Formula, Symmetry, Case, lab value, Method, Remark, Result
Ac₂O₇Si₂, "P2₁/c, no. 14", (101̄) slab, -, r2SCAN, -, ionization energy 6.5 eV
O₁₃Pb₄SbSn₂V, "P2₁, no. 4", (011) slab, -, r2SCAN, may be polar, surface energy 0.9 J/m^2
Cu3GaS4, I-42m, -, -, "r2SCAN, for the best-conducting or the mean polarisation", -, lowest plasmon energy for the most conductive or the average polarisation 1.94 eV
Lu₃Se₂Si, "Immm, no. 71", (010) slab, -, r2SCAN, -, E_vac − E_F 2.7 eV
Sb₃Te₃Y₄, "P4mm, no. 99", -, -, r2SCAN+rVV10, -, shear elastic modulus 33 GPa; elastic modulus 80 GPa
InLuN₂, "R3̄m, no. 166", -, -, r2SCAN+rVV10, -, magnetic moment 0.0 μ_B/atom
As₈Mg₂Si₅, "P4̄, no. 81", -, -, r2SCAN, -, shear elastic modulus 27 GPa; elastic modulus 70 GPa
Ge₂Ru₂Y, "I4/mmm, no. 139", -, -, "r2SCAN, with independent particles", -, film k at 193 nm 1.89; 193 nm refractive index (RI) of the film 2.22; thickness for OD 3 at 193 nm 55 nm
argentic oxide, "P4₂/m, no. 84", -, Ag2O2 (P21/c): formation enthalpy -5.8 kcal/mol (298 K), r2SCAN, -, E_f -0.1 eV/atom
chromium(III) hydride, "R3̄c, no. 167", wavelength: 193, -, HSE06, -, 193 nm refractive index calculated with the HSE06 hybrid functional 1.99; HSE06 birefringence at 193 nm 0.110
NaSn2As2, R-3m, "wavelength: 633, thickness: 10", -, "r2SCAN+rVV10, for the best-conducting or the mean polarisation", -, "lowest plasmon energy for the most conductive or the average polarisation 0.64 eV; interband onset energy (interband ε₂ = 1, best-conducting or average polarisation) 0.82 eV"
AsBrI₆Mg₂, "C2/m, no. 12", (203̄) slab, -, r2SCAN, -, surface energy 0.1 J/m^2
AlNbO₃, "Pmn2₁, no. 31", -, -, r2SCAN, -, shear elastic modulus 77 GPa; elastic modulus 199 GPa
Sc2ZrMo2C5, R3m, -, -, anisotropic Eliashberg theory in PBEsol, -, superconducting transition temperature from anisotropic Eliashberg theory 19.5 K
P₃Rb₅Sn, "Pnma, no. 62", -, -, r2SCAN, -, calculated minimum direct band gap 0.92 eV
Sc2Ge2O7, Fd-3m, -, -, r2SCAN+rVV10, -, volume 10 Å3/atom
gadolinium orthoborate, "R3̄c, no. 167", -, "GdBO3 (monoclinic pseudo-vaterite, C2/c): bulk modulus 170 GPa (nanostructure, 300 K, synchrotron powder XRD in diamond anvil cell)", r2SCAN, -, bulk elastic modulus 142 GPa
Cl₃RbZn, "Cmcm, no. 63", -, -, r2SCAN, -, volume 30 Å3/atom
GaSn2Ge2, I-4, -, -, r2SCAN+rVV10, -, density 6.89 g/cc; formation energy with respect to competing phases 209 meV/atom; crystal binding energy relative to isolated atoms 3.41 eV/atom; density of states at the Fermi energy 0.38 per eV per atom
AgCdPt₂, "I4/mmm, no. 139", -, -, r2SCAN, -, E_f -0.2 eV/atom
CdGeInSb₃, "P2₁, no. 4", -, -, r2SCANh, -, E_f -0.1 eV/atom
Mg₅N₈Ta₂Zr, "P1̄, no. 2", -, -, r2SCAN, -, shear elastic modulus 150 GPa; elastic modulus 361 GPa
monoclinic tungsten(IV) oxide, -, -, -, r2SCAN, -, "phonon mean free path at 50% cumulative lattice thermal conductivity at 300 K (BTE, r2SCAN) 155.2 nm; r2SCAN BTE 4ph share of heat-carrying phonon scattering at T = 300 K 1.8 %"
Ba₂O₅Re, "Pnma, no. 62", -, -, r2SCAN, -, largest site-resolved magnetic moment 0.32 μB; saturation magnetisation μ_0M_s 0.00 T; magnetic energy difference ΔE = E_other − E_FM (lowest-energy other order) -33 meV per magnetic atom